Bi2S2Se (space group Immm) / r2SCAN meta-GGA / average volume per atom: 30 Å³/atom
rhombohedral Cu3Al4 (space group R3m) / DFT (PBEsol) / average volume per atom: 14 Å³/atom
Ta4V4Fe3Co (space group P4/nbm) / DFT (PBEsol) / average volume per atom: 14 Å³/atom
tetragonal Ag2CdGeS4 (space group I-42m) / DFT (PBEsol) / average volume per atom: 22 Å³/atom
orthorhombic Sr3Zn6Ga3Pb2Ge (space group Fmm2) / r2SCAN meta-GGA / average volume per atom: 22 Å³/atom
orthorhombic Y6Ru5Ag (space group Immm) / DFT (PBEsol) / average volume per atom: 19 Å³/atom
orthorhombic CsTl2NbTe2Se2 (space group Fmm2) / HSE06 hybrid DFT / average volume per atom: 38 Å³/atom
BiSbSeTe2 (space group R-3m) / r2SCAN+D3(BJ) / average volume per atom: 32 Å³/atom
AgCoTe2 (space group R-3m) / DFT (PBEsol) / average volume per atom: 24 Å³/atom
orthorhombic CsGaH4 (space group Pnma) / DFT (PBEsol) / average volume per atom: 18 Å³/atom
hexagonal Y3IrAu2In3 (space group P-62m) / r2SCAN meta-GGA / average volume per atom: 22 Å³/atom
cubic ScPdNi4 (space group F-43m) / r2SCAN meta-GGA / average volume per atom: 13 Å³/atom
monoclinic SrZnSn2 (space group P21/m) / DFT (PBEsol) / average volume per atom: 26 Å³/atom
tetragonal strontium yttrium tantalate (Sr2YTaO6) (space group I4/m) / MACE-MPA-0 (machine-learned potential) / average volume per atom: 15 Å³/atom; vs measured: Sr2YTaO6 (P21/c): volume 14.04 Å³/atom (293 K, diffraction)
Hf3ZrTiSe10 (space group Cm) / HSE06+D3 / average volume per atom: 25 Å³/atom
TiAgAuGa (space group P4/nmm) / HSE06 hybrid DFT / average volume per atom: 17 Å³/atom
ZrNi2Cu (space group I4/mmm) / EAM (force field) / average volume per atom: 13 Å³/atom
tetragonal MnCu2Ga3 (space group P4/mmm) / MACE-MPA-0 (machine-learned potential) / average volume per atom: 14 Å³/atom
monoclinic Tl2TiCl2Br4 (space group C2/m) / DFT (PBEsol) / average volume per atom: 28 Å³/atom
hexagonal Ba6Zn6Ge3SnSi2 (space group P-62m) / DFT (PBEsol) / average volume per atom: 27 Å³/atom
orthorhombic BaPt2P (space group Fddd) / DFT (PBEsol) / average volume per atom: 26 Å³/atom
Ta4RuRh3Ga2Al2 (space group Imm2) / SevenNet-l3i5 (machine-learned potential) / average volume per atom: 16 Å³/atom
orthorhombic ZrRhGe (space group Pnma) / r2SCAN meta-GGA / average volume per atom: 17 Å³/atom
rock salt scandium(III) nitride / DFT-LDA / average volume per atom: 11 Å³/atom; vs measured: volume 10.94 Å³/atom (diffraction)
tetragonal LuAu4 (space group I4/m) / DFT (PBEsol) / average volume per atom: 18 Å³/atom
RbWCl6 (space group R-3m) / DFT (PBEsol) / average volume per atom: 28 Å³/atom
monoclinic Fe3PdPt3Ni2 (space group Cm) / r2SCAN meta-GGA / average volume per atom: 13 Å³/atom
BaIn6Ga2 (space group P4/mmm) / MACE-MPA-0 (machine-learned potential) (remark: doubtful: it relaxed to a cell whose proportions differ from the given one's by over 8%) / average volume per atom: 27 Å³/atom
monoclinic Sc3AsSe2 (space group C2/m) / PET-MAD-S 1.6 (machine-learned potential) / average volume per atom: 20 Å³/atom
SnGe3PbC5 (space group R3m) / r2SCAN+rVV10 / average volume per atom: 14 Å³/atom
orthorhombic MnCo2Ni5 (space group Fmm2) / MACE-MPA-0 (machine-learned potential) / average volume per atom: 11 Å³/atom
monoclinic AgCuIn2TeS3 (space group Cm) / r2SCAN meta-GGA / average volume per atom: 25 Å³/atom